Simulation summary

With r2SCAN, we obtain for Ti on top of Si(111) an interface energy E_int of -1.70 J m-2.
Calculations on Fm-3m Co2FeSi(111) on P-3m1 MgBr2(0001) with r2SCAN+rVV10 yield a minimum atom–atom distance between film and substrate of 2.72 Å and a dipole potential step across the interface of 1.33 eV.
Calculations on TiO2(100) (P42/mnm)/Bi2MoO6(110) (Pca21) with r2SCAN+rVV10 with HSE06 band edges yield a VBM of the film relative to the substrate of -0.313 eV and a CBM of the film relative to the substrate of 0.0161 eV.
Calculations on P42/mnm TiO2(100) on R3c LiTaO3(11-20) with r2SCAN+rVV10 yield a work of separation W_sep of 2.58 J m-2, a minimum atom–atom distance between film and substrate of 1.86 Å and a dipole potential step across the interface of 0.334 eV.
Calculations on Nb9Zn3Ga2C4 [P-6m2] with r2SCAN yield an enthalpy of formation of -0.44 eV atom⁻¹.
Calculations on NaI(110) (Fm-3m) grown on Th2N2Te(103) (I4/mmm) with r2SCAN+rVV10 yield a work of separation W_sep of 0.448 J m-2, a minimum atom–atom distance between film and substrate of 2.35 Å and a dipole potential step across the interface of 0.0574 eV.
With r2SCAN+rVV10, we obtain for MgAl2C2(10-11) (P-3m1) grown on AlP(110) (F-43m) a work of separation W_sep of 0.872 J m-2, a minimum atom–atom distance between film and substrate of 2.07 Å and a dipole potential step across the interface of -1.48 eV.
Calculations on FeAl [Pm-3m] (non-spin-polarized) with r2SCAN yield a volume per atom of 11.5 A^3/atom. Experiment gives FeAl (Pm-3m) a volume of 12.32 Å³/atom (diffraction).
With r2SCAN+rVV10, we obtain for Pt6Si5(001) (P21/m) grown on NaBr(100) (Fm-3m) (remark: this method failed a lab check: work of separation) a work of separation W_sep of 0.426 J m-2.
Calculations on Fm-3m BaO(100) on I4/mmm Sr2TiO4(001) with r2SCAN+rVV10 with HSE06 band edges yield a VBM of the film relative to the substrate of 0.629 eV and a CBM of the film relative to the substrate of 0.321 eV.
Calculations on a VRh3(100) (Pm-3m) contact to GaN(11-20) (P63mc) with r2SCAN+rVV10 with HSE06 band edges (remark: this method failed a lab check: a barrier's change between two metals on one substrate) yield an n-type barrier height of 1.06 eV and a p-type barrier height of 2.14 eV.
With r2SCAN+rVV10, we obtain for RbBr(100) (Fm-3m) grown on RhF3(10-14) (R-3c) a work of separation W_sep of 0.938 J m-2, a minimum atom–atom distance between film and substrate of 2.45 Å and a dipole potential step across the interface of -3.15 eV.
With PBEsol, we obtain for Ca2PbHfO6 [P21/c] a theoretical minimum direct band gap of 2.54 eV.
Calculations on I-42d ZnCN2(110) on I-42d CuGaSe2(101) with r2SCAN+rVV10 with HSE06 band edges yield a VBM of the film relative to the substrate of -2.00 eV and a CBM of the film relative to the substrate of 1.56 eV.
Calculations on rhombohedral LaAlO3 [R-3c] with r2SCAN yield a volume per atom of 10.9 A^3/atom. When it is measured, the volume is 11.05 Å³/atom (diffraction).
With r2SCAN, we obtain for Pu2C3-type Y2C3 an enthalpy of formation of -0.39 eV atom⁻¹.
With a dielectric-dependent hybrid+SOC, we obtain for β-Al0.5In0.25Ga1.25O3/β-(AlxGa1−x)2O3 (x = 0.625), strained to β-Ga2O3 (010) (remark: this method failed a lab check: barrier for holes) a VBM of the first layer relative to the second layer of 0.152 eV.
With r2SCAN+rVV10, we obtain for BaF2(110) (Fm-3m) grown on ScTaO4(110) (P2/c) a work of separation W_sep of 0.666 J m-2, a minimum atom–atom distance between film and substrate of 2.05 Å and a dipole potential step across the interface of -1.80 eV.
Calculations on P21/m V2O5(001) on I41/a SrAu2O4(100) with r2SCAN+rVV10 with HSE06 band edges yield a VBM of the film relative to the substrate of -1.48 eV and a CBM of the film relative to the substrate of -1.77 eV.
Calculations on In0.1875Al0.125Ga0.6875As/AlP, strained to GaAs (001) with HSE06+SOC yield a CBM of the second layer relative to the first layer of -0.268 eV, a VBM of the first layer relative to the second layer of 0.924 eV, a theoretical energy gap of the first layer of 1.23 eV and a theoretical energy gap of the second layer of 1.89 eV.
With r2SCAN+rVV10, we obtain for P42/mnm CrO2(100) on P6/mmm BaAg5(10-10) a work of separation W_sep of 2.90 J m-2, a minimum atom–atom distance between film and substrate of 2.32 Å and a Φ(film) − Φ(substrate) of 3.75 eV.
With r2SCAN+rVV10 with HSE06 band edges, we obtain for BaTe(100) (Fm-3m)/SrSe(100) (Fm-3m) a VBM of the film relative to the substrate of 0.544 eV and a CBM of the film relative to the substrate of -0.352 eV.
Calculations on HfRuRhIn [F-43m] with r2SCAN yield a total magnetic moment per atom of 0.00 μ_B/atom.
Calculations on the In(101)–Hf-ended SrHfO3(101) (orthorhombic perovskite type) interface with r2SCAN+rVV10 yield an equilibrium interfacial distance d0 of 2.41 Å.
Calculations on Pm-3m TmAu(110) on P42/mnm MgSb2O6(001) with r2SCAN+rVV10 (remark: this method failed a lab check: work of separation) yield a work of separation W_sep of 4.82 J m-2.
With r2SCAN, we obtain for the interface between AlFe and a-HfO2 (remark: a learned potential made the glass) a separated-electrode WF of 4.12 eV and an unrelaxed Wad of 2.08 J m-2.
Calculations on F-43m ZnSe(111)A on P63/mmc InSe(0001) with r2SCAN+rVV10 yield a work of separation W_sep of 0.358 J m-2, a minimum atom–atom distance between film and substrate of 2.93 Å and a dipole potential step across the interface of 0.494 eV.
Calculations on a NiGe(001) (Pnma) contact to CaS(100) (Fm-3m) with r2SCAN+rVV10 with HSE06 band edges (remark: this method failed a lab check: a barrier's change between two metals on one substrate) yield an n-type barrier height of 1.06 eV and a p-type barrier height of 2.34 eV.
Calculations on AlGaAs2(112) (P-4m2) [zincblende (110)]/RbLaO2(10-14) (R-3m) with r2SCAN+rVV10 with HSE06 band edges yield a VBM of the film relative to the substrate of 1.25 eV and a CBM of the film relative to the substrate of -1.74 eV.
With dielectric-dependent PBE0, we obtain for amorphous La0.6Zr0.4O1.7 on 4H-SiC (remark: a learned potential made the glass) a theoretical insulator band gap of 5.55 eV.
Calculations on F-43m SiGe(110) on I-42d CaGeN2(110) with r2SCAN+rVV10 with HSE06 band edges yield a VBM of the film relative to the substrate of 1.16 eV and a CBM of the film relative to the substrate of -1.84 eV.
With r2SCAN, we obtain for LaRuGeF [P4/nmm] a ρ_calc of 7.58 g/cm³, an energy above the lowest-energy combination of other phases of 28 meV/atom, an atomization energy per atom of 5.71 eV atom⁻¹ and a density of states at the Fermi level of 0.28 per eV per atom.